First-principles data

Ti2Co3NiSi2Ge2 (C2) | PET-OMat-S (machine-learned potential) | bulk modulus: 161 GPa
Cs2NH5 (Cm) | HSE06 | calculated band gap Eg: 3.87 eV
beta-lithium orthotantalate, Pd substituting for Li (Pd(Li)) (site 1 of 3), site fraction 1/12 | HSE06 | calculated width of the largest electronic gap close to EF: 2.838 eV | calculated energy gap between occupied and unoccupied states: 2.838 eV | total magnetic moment per cell: 1 μB | highest spin moment of any atom: 0.765 μB; vs experiment: undoped Li3TaO4 (C2/c): smallest direct gap 4.85 eV (diffuse reflectance)
Sc3Pd2In3(10-10) (P-62m), film 19.2 angstroms in thickness | OFR2 | work function Φ: 3.61 eV
MgRh2Si(110) (Fm-3m), film 8.4 angstroms in thickness | HSE06 | calculated band gap Eg: 0.00 eV
Ir6NiGa5(001) (Immm), film 12.7 angstroms in thickness | HSE06 | calculated band gap Eg: 0.00 eV
MgCdZn6O8 (Pm), P substituting for O (P(O)) (site 5 of 8), site fraction 1/16 | r²SCAN | calculated width of the largest electronic gap close to EF: 0.468 eV | calculated energy gap between occupied and unoccupied states: 0.000 eV
BeO (beryllium oxide) (Pm-3n), neutral vacancy on the O sublattice (V(O)), supercell of 48 atoms | HSE06 | calculated width of the largest electronic gap close to EF: 4.577 eV | calculated energy gap between occupied and unoccupied states: 4.577 eV; vs experiment: undoped BeO (wurtzite, P63mc): band gap 10.6 eV
Ca3InO (P6_3/mmc) | LDA (remark: doubtful: it includes the strain energy of another functional's geometry) | ΔHf: -1.67 eV per atom
Rb2SbF5 (rubidium pentafluoroantimonate) (Cmcm), (001)-oriented surface, film 10.2 angstroms in thickness | HISS+SOC | ionization potential: 7.45 eV
Ca2Zn3 (P4/mbm) | SevenNet-0 (machine-learned potential) (remark: doubtful: it relaxed to a cell whose proportions differ from the given one's by over 8%) | elastic constant C44: 21.90 GPa | νH: 0.363 | vL (polycrystal): 3.596 km/s | polycrystalline transverse sound velocity: 1.666 km/s | elastic Debye temperature θD: 194.8 K
TlHgInCl6 (P312), neutral vacancy on the Cl sublattice (V(Cl)), 27-atom supercell, elemental reference states | r²SCAN | E_form: 2.54 eV
NbRh4Al5(110) (P4/mmm), film 4.2 angstroms in thickness | r²SCAN (remark: doubtful: the k-mesh, or the interpolation on it, may be too coarse) | work function Φ: 4.61 eV
Nb2WMoSe8 (P1), neutral Se vacancy (site 5 of 8), 24-atom cell, from the pure elements | r²SCAN+rVV10 | E_form: 2.80 eV
ScAlN2 (P4mm), Zr substituting for Sc (Zr(Sc)) (site 1 of 3), site fraction 1/12 | HSE06 | calculated energy gap between occupied and unoccupied states: 0.000 eV
Ti3W4 (R-3m), (0001) surface, 6.3 Å film | r²SCAN+SOC | work function Φ: 4.38 eV
NiAu5Cu6 (Cmmm) | HSE06 | calculated band gap Eg: 0.00 eV
Ba2SrCu3As3 (R32) | PBEsol+D3 (remark: doubtful: it includes the strain energy of another functional's geometry) | ΔHf: -0.72 eV per atom
wolframite-type ScNbO4 (No. 13), Na atom occupying a Sc lattice site, sublattice concentration 1/4 | HISS (remark: doubtful) | calculated width of the largest electronic gap close to EF: 3.333 eV; vs experiment: undoped ScNbO4 (monoclinic wolframite-type, P2/c): band gap 4.8 eV (powder, UV-vis diffuse reflectance)
WCo2Ni (I4/mmm), (100) surface, 5.4 Å film | PBEsol | surface formation energy: 3.50 J m⁻²
Ti5Au2Al(100) (I4/mmm), film 8.0 angstroms in thickness | HSE06 (remark: doubtful: it includes the strain energy of another functional's geometry) | surface formation energy: 1.81 J m⁻²
zinc-blende InAs (F-43m), Hf substituting for In, 1 in 27 | r²SCAN+D3(BJ)-ATM (remark: doubtful) | ΔE_sub: 0.25 eV
Cs2SiF6 (cesium hexafluorosilicate) (Fm-3m), Al substituting for Si (Al(Si)), site fraction 1/4 | r²SCAN | calculated width of the largest electronic gap close to EF: 8.087 eV | calculated energy gap between occupied and unoccupied states: 0.000 eV
ScFeCo2C (P4/mmm) | HISS | N(E) within ~0.4 eV of EF: 0.154 states/eV per atom | spin polarization near the Fermi level: -22.52 % | highest spin moment of any atom: 2.607 μB